First-principles data

hexagonal Gd2O3 (P-3m1) / DFT (r2SCAN) / theoretical energy band gap: 4.12 eV; vs expt.: Gd2O3 (cubic, Ia-3): band gap 5.4 eV
zinc-blende BeSe (F-43m), +2% uniaxial strain along [110] / HSE06@PBE / theoretical energy band gap: 3.31 eV; vs expt.: unstrained BeSe (F-43m): band gap 4.0 eV
cubic Ca2TiBiO6 (Fm-3m), using the Sr2TiBiO6 cell parameters / DFT (r2SCAN) / theoretical energy band gap: 0.00 eV
SnSi3O8 (P-4m2) / DFT (PBEsol) / theoretical energy band gap: 3.54 eV
MnFe3 (P4/mmm), +3% biaxial strain in the (100) plane / DFT (PBEsol) / theoretical energy band gap: 0.00 eV
trigonal In4ScSbAs5N (P3m1), using the In4ScAlAs5N cell parameters / DFT (PBEsol) / theoretical energy band gap: 0.00 eV
tetragonal Sn4SeTe3 (P4/mmm), -4.5% isotropic strain within the (001) plane / DFT (r2SCAN) / theoretical energy band gap: 0.00 eV
TiO2(B) (C2/m), -2% uniaxial strain along [010] / GFN1-xTB (tight binding) / theoretical energy band gap: 2.10 eV; vs expt.: TiO2 (TiO2 (B), C2/m): band gap 3.0 eV (n-type)
MgSn2ZnO4 (Imm2), at 3 GPa / DFT (r2SCAN) / theoretical energy band gap: 1.56 eV
rhombohedral AgAlO2 (R3m), at a pressure of 4.5 GPa / HSE06@PBE / theoretical energy band gap: 2.44 eV; vs expt.: AgAlO2 (Pna21) at ambient pressure: band gap 2.95 eV (powder)
trigonal PbCdTe2 (P3m1) / revPBE / theoretical energy band gap: 0.96 eV
tetragonal ZnSnGe2O4 (I4mm) / DFT (PBE) / theoretical energy band gap: 0.75 eV
tetragonal Cs2PbSnBr6 (P4/m), at a pressure of 4 GPa / HSEsol / theoretical energy band gap: 0.69 eV
T′-La2PdO4 / SCAN / theoretical energy band gap: 0.00 eV
h-BN (P6_3/mmc) / MS2 / theoretical energy band gap: 3.98 eV; vs expt.: band gap 5.9 eV (hexagonal, direct)
SrCaTiSnO6 (I-4), -1% biaxial strain in the (100) plane / DFT-LDA / theoretical energy band gap: 2.81 eV
Ru2IrNi (Pmm2), +1.5% uniaxial strain along [100] / DFT (PBE) / theoretical energy band gap: 0.00 eV
monoclinic HfWO5 (C2), +3.6% isotropic strain within the (100) plane / HSE06@PBE / theoretical energy band gap: 4.05 eV
rhombohedral Ru4Co3 (R3), at a pressure of 10 GPa / DFT-LDA / theoretical energy band gap: 0.00 eV
orthorhombic NbTiO4 (Pmn2_1) / DFT (PBEsol) / theoretical energy band gap: 0.00 eV
AlAs / GW (G0W0 from PBE) / theoretical energy band gap: 2.09 eV; vs expt.: band gap 2.16 eV (approximate)
LiO4I, 2D form / LAK / theoretical energy band gap: 3.42 eV
8H-ZnS, +2.4% biaxial strain in (0001), no Poisson relaxation / TPSS / theoretical energy band gap: 2.12 eV; vs expt.: unstrained ZnS (8H, P63mc): band gap 3.83 eV
BaSrMn2O6 (P-6m2), +2.4% uniaxial strain along [1-100] / LDA+U (remark: not the ground state) / theoretical energy band gap: 1.53 eV
orthorhombic Fe3CoB4 (C222_1) / DFT-LDA / theoretical energy band gap: 0.00 eV
monoclinic GaAl2BAs4 (Cm), at a pressure of 2 GPa / PBE+D3 / theoretical energy band gap: 0.00 eV
rhombohedral Li2VNbO6 (R3) / hybrid DFT (HSE06) / theoretical energy band gap: 3.91 eV
rhombohedral Ba2OTe (R-3m) / HSE06@PBE / theoretical energy band gap: 1.77 eV; vs expt.: Ba2OTe (P4/nmm): optical gap 2.93 eV (for light polarised perpendicular to c, at an unstated temperature, by optical absorption, on a thin flake of a single crystal)
hexagonal Al2NI (P-6m2) / hybrid DFT (HSE06) / theoretical energy band gap: 0.00 eV
hexagonal GeSb4Te7 (P-3m1), -1% uniaxial deformation along [0001] / DFT-LDA / theoretical energy band gap: 0.00 eV; vs expt.: GeSb4Te7 (amorphous): optical gap 0.5 eV (film, optical transmission)
Ga3AlN3As (P3m1), on the lattice of In3AlN3As / DFT (PBEsol) / theoretical energy band gap: 0.00 eV
rhombohedral HfZrO4 (R-3m) / DFT (r2SCAN) / theoretical energy band gap: 3.98 eV